Calculated properties

r2SCAN predicts that HfVNi2Ge2 (Pmm2) (2 + 2 superlattice) has a power reflection coefficient at 589 nm of 49.03 %, an index of refraction at 589 nm of 3.345, an extinction coefficient k at 589 nm of 2.715, an index of refraction at 193 nm of 1.770 and an extinction coefficient k at 193 nm of 2.290.

PBEsol gives HfZrZnN (#12) (superlattice, 2/2 stacking) a formation energy from the elements of -1.1 eV/atom.

Experiment gives PdAl (phase not stated) a formation enthalpy of -180 kJ/mol. PBEsol gives PdAl (Pnma) (remark: doubtful: it relaxed to a cell whose proportions differ from the given one's by over 8%) a formation energy from the elements of -0.8 eV/atom.

PBEsol gives cesium cyanide (#160) a strong-absorption onset (α = 10 μm⁻¹) of 5.599 eV, a power reflection coefficient at 589 nm of 7.388 %, an index of refraction at 589 nm of 1.746, an extinction coefficient k at 589 nm of 0.000, an index of refraction at 193 nm of 2.240 and an extinction coefficient k at 193 nm of 0.317.

LDA predicts that LaYAl2O6 (#123) (superlattice, 1/1 stacking) has a mean atomic volume of 10 Å³ per atom.

PBEsol predicts that SnSiO4 (#65) has a theoretical energy band gap of 2.1 eV.

PBEsol predicts that NdPt2Si2 (I4/mmm) has a theoretical energy band gap of 0.0 eV.

r2SCAN predicts that Cu6InSn (#187) (superlattice, 1/1 stacking) has a formation energy from the elements of 0.0 eV/atom.

SevenNet-l3i5 (machine-learned potential) gives IrRuO4 (#14) (superlattice, 1/1 stacking) a mean atomic volume of 10 Å³ per atom.

rSCAN gives VRuNiPt (#47) (remark: doubtful: it includes the strain energy of another functional's geometry) a formation energy from the elements of -0.3 eV/atom.

EAM (force field) predicts that Fe4Pt6CoNi (#123) (superlattice, 1/1 stacking) has a shear modulus (VRH average) of 57.92 GPa, an aggregate Young's modulus Y (VRH) of 159.5 GPa, a c11 of 320.6 GPa, a c12 of 149.8 GPa, a c13 of 197.3 GPa and a c33 of 228.6 GPa.

PET-OMat-S (machine-learned potential) gives FeCoNi2 (P4/mmm) a mean atomic volume of 11 Å³ per atom.

r2SCAN predicts that TaNb2Mo3 (#65) has a mean atomic volume of 17 Å³ per atom.

Experimentally, BaO2 (I4/mmm) has a formation enthalpy of -629.7 kJ/mol (298 K). rSCAN predicts that tetragonal barium peroxide (#139) (remark: doubtful: it includes the strain energy of another functional's geometry) has a formation energy from the elements of -2.0 eV/atom.

PET-OMAD-S (machine-learned potential) predicts that Hf2IrPdSi2 (P21/c) (2 + 2 superlattice) has a mean atomic volume of 16 Å³ per atom.

Experimentally, CaSi2 (R-3m) has a formation enthalpy of -113 kJ/mol (give or take 0.017, at 298 K, from vapour pressures by Knudsen effusion). optPBE-vdW gives AlB2-type calcium disilicide a formation energy from the elements of -0.3 eV/atom.

PET-OMat-S+D3(BJ) (machine-learned potential) predicts that TlAlPSb (Pmm2) has a shear modulus (VRH average) of 23.69 GPa, an aggregate Young's modulus Y (VRH) of 61.88 GPa, a Γ-point frequency of the computational cell's topmost phonon branch of 375.8 cm⁻¹, a νH of 0.306, a longitudinal wave speed cL in a polycrystal of 3.867 km/s and a polycrystalline transverse sound velocity of 2.044 km/s.

r2SCAN+rVV10 predicts that TaSeS (Cm) (remark: doubtful: it includes the strain energy of another functional's geometry) has a formation energy from the elements of -1.1 eV/atom.

HSE06 gives SnSeS (#24) (superlattice, 1/1 stacking) (remark: doubtful: two programs disagree under PBEsol) a cell length b of 6.265 Å.

r2SCAN predicts that Nb6GeSb (#115) (superlattice, 2/2 stacking) has a density ρ of 8.799 g/cc, an average nearest-neighbor distance of 2.651 Å, an a of 5.223 Å, a c-axis length of 10.40 Å, a mean interatomic distance between germanium and its 12 nearest neighbouring atoms of 2.893 Å and a mean interatomic distance between antimony and its 12 nearest neighbouring atoms of 2.939 Å.

r2SCAN gives Be4IrAl (#216) a mean atomic volume of 9 Å³ per atom.

HSE06 predicts that BaSb2 (#11) has a N(E) within ~0.4 eV of EF of 0.110 states/eV per atom.

rev-vdW-DF2+SOC gives HfTiI5Br (#8) (superlattice, 1/1 stacking) (remark: doubtful: the k-mesh, or the interpolation on it, may be too coarse) a largest atomic spin magnetic moment of 0.667 Bohr magnetons.

r2SCAN+D3(BJ) gives Zn2SeS (#115) (superlattice, 1/1 stacking) a mean atomic volume of 21 Å³ per atom.

Experiment gives CaF2 (Fm-3m) a band gap of 12.0 eV. HSE06 gives CaF2 (Fm-3m) a theoretical energy band gap of 9.3 eV.

evGW0@r2SCAN predicts that GeSeS (#115) (superlattice, 2/2 stacking) has a strong-absorption onset (α = 10 μm⁻¹) of 3.987 eV, a power reflection coefficient at 589 nm of 20.71 %, an index of refraction at 589 nm of 2.664, an extinction coefficient k at 589 nm of 0.118, an index of refraction at 193 nm of 2.967 and an extinction coefficient k at 193 nm of 2.004.

PBEsol predicts that Mo2RhCo (#123) has a formation energy from the elements of -0.1 eV/atom.

Experimentally, BaSi2 (Pnma) has a bulk modulus of 27.94 GPa (powder, high-pressure X-ray diffraction). PET-OMAD-S (machine-learned potential) predicts that barium disilicide (#191) has a bulk modulus of 50 GPa.

PET-MAD-S 1.6+D3(BJ) (machine-learned potential) predicts that Ca2CdZnSe2S2 (#6) (superlattice, 2/2 stacking) has a bulk modulus of 47 GPa.

HSE06 gives NaLiLaBiSe4 (#6) (superlattice, 2/2 stacking) a mean atomic volume of 26 Å³ per atom.

r2SCAN predicts that HfNbCSe (#187) has a mean atomic volume of 15 Å³ per atom.

RPA@PBEsol predicts that MnNbCo4 (#216) (superlattice, 1/1 stacking) (remark: doubtful: it includes the strain energy of another functional's geometry) has a formation energy from the elements of -0.1 eV/atom.